Simulation summary

1. ordered Cd0.5Zn0.5GeP2 (I-4): r²SCAN+rVV10, from the elastic constants polycrystalline longitudinal sound velocity 5.67 km s⁻¹, transverse elastic wave velocity v_t of the polycrystalline material 3.22 km s⁻¹, Debye temperature θ_D calculated from elastic constants 383 K
2. orthorhombic Ag8SiS6: r²SCAN, from the elastic constants polycrystalline longitudinal sound velocity 3.32 km s⁻¹, transverse elastic wave velocity v_t of the polycrystalline material 1.43 km s⁻¹, Debye temperature θ_D calculated from elastic constants 177 K; vs measured: Debye temperature 163.8 K (polycrystal, 300 K, from elastic constants, ultrasonic speeds of sound)